DFT results

Formula	Space group	System	Method	Remark	Result	experimental value
LiAgAlInS4	I-4	+2.25% shear strain between [001] and [100]	DD-r2SCANH	-	computed smallest direct gap 3.725 eV	-
NaBrF2	No. 166	(0001) in-plane biaxial strain of -1.2%	DFT-HSE06	-	computed smallest direct gap 3.220 eV; median energy of optical transitions 10.98 eV; elastic strain energy 1.056 meV per atom; direction-averaged in-plane stress σip (positive for tension) -0.519 GPa	-
SrLa2HfO6	No. 148	-	evGW0@PBEsol	-	computed smallest direct gap 6.213 eV	-
SnHg3Se2Te2	No. 35	-	DFT-r2SCAN	doubtful: the gap is so narrow that the bands may be crossed or inverted	computed smallest direct gap 0.596 eV	-
Ge2ZrF8	No. 12	+0.5% uniaxial strain parallel to [010]	DFT-HSE06	-	computed smallest direct gap 5.695 eV	-
nickel phosphorus trisulfide	No. 12	-	DFT (LDA)	-	computed smallest direct gap 0.508 eV	optical gap 1.8 eV (roughly, the onset of absorption above weak d–d peaks, between 10 and 400 K, by spectroscopic ellipsometry, on a single crystal)
HfPt2Se6	No. 12	-	HSEsol	-	computed smallest direct gap 1.535 eV	-
In6WO12	No. 148	constrained to the Tl6WO12 lattice	evGW0@PBEsol	-	computed smallest direct gap 2.292 eV	-
ordered Cs0.5Na0.5Br	No. 129	(001) in-plane biaxial strain of -1.5%	DFT-r2SCAN	-	computed smallest direct gap 4.864 eV	-
BaNiCl6	No. 166	under 4 GPa	DFT-HSE06	-	computed smallest direct gap 0.807 eV; median energy of optical transitions 2.675 eV	-
BTO	No. 87	-	DFT-r2SCAN	-	computed smallest direct gap 2.991 eV	BaTiO3 (P4mm): smallest direct gap 3.05 eV (298 K, optical absorption)
K2SiAsP	Ima2	-0.8% uniaxial strain along [001]	DFT-r2SCAN	-	computed smallest direct gap 1.849 eV	-
C10H10F6IN2P	No. 12	-	HSE06+D3(BJ)	-	computed smallest direct gap 4.699 eV	-
MgCd4S3Te2	R3m	-	DFT-HSE06	-	computed smallest direct gap 1.013 eV	-
Ba2Cu2ZnO2S2	I4/mmm	on the lattice of Sr2Cu2ZnO2S2	r2SCAN0	-	computed smallest direct gap 3.656 eV	-
MnBSn	P21/m	-	HISS	doubtful	computed smallest direct gap 0.988 eV	-
monoclinic SrBiO3	-	(010) in-plane biaxial strain of +1.5%	M06-HF	-	computed smallest direct gap 7.659 eV; median energy of optical transitions 12.86 eV	-
MgZnAsH	No. 166	-	DFT-PBEsol	-	computed smallest direct gap 1.545 eV	-
chalcopyrite zinc germanium arsenide	No. 122	-	mBJ	-	computed smallest direct gap 1.040 eV	band gap 1.16 eV (chalcopyrite)
Ga5AlB2N8	No. 156	under 3 GPa	CAM-B3LYP	-	computed smallest direct gap 7.295 eV	-
Rb3K2LiAs2	No. 166	-	DFT-PBEsol	-	computed smallest direct gap 0.763 eV	-
Pb2Mg3SnS6	No. 156	-	DFT-HSE06	-	computed smallest direct gap 1.304 eV	-
RbLi2LaCl6	R-3	-	DFT-HSE06	-	computed smallest direct gap 6.862 eV	-
Cd2Be4Se3Te3	No. 156	(0001) in-plane biaxial strain of +0.8%	DFT-HSE06	-	computed smallest direct gap 1.351 eV; elastic strain energy 0.928 meV per atom; direction-averaged in-plane stress σip (positive for tension) 0.859 GPa	-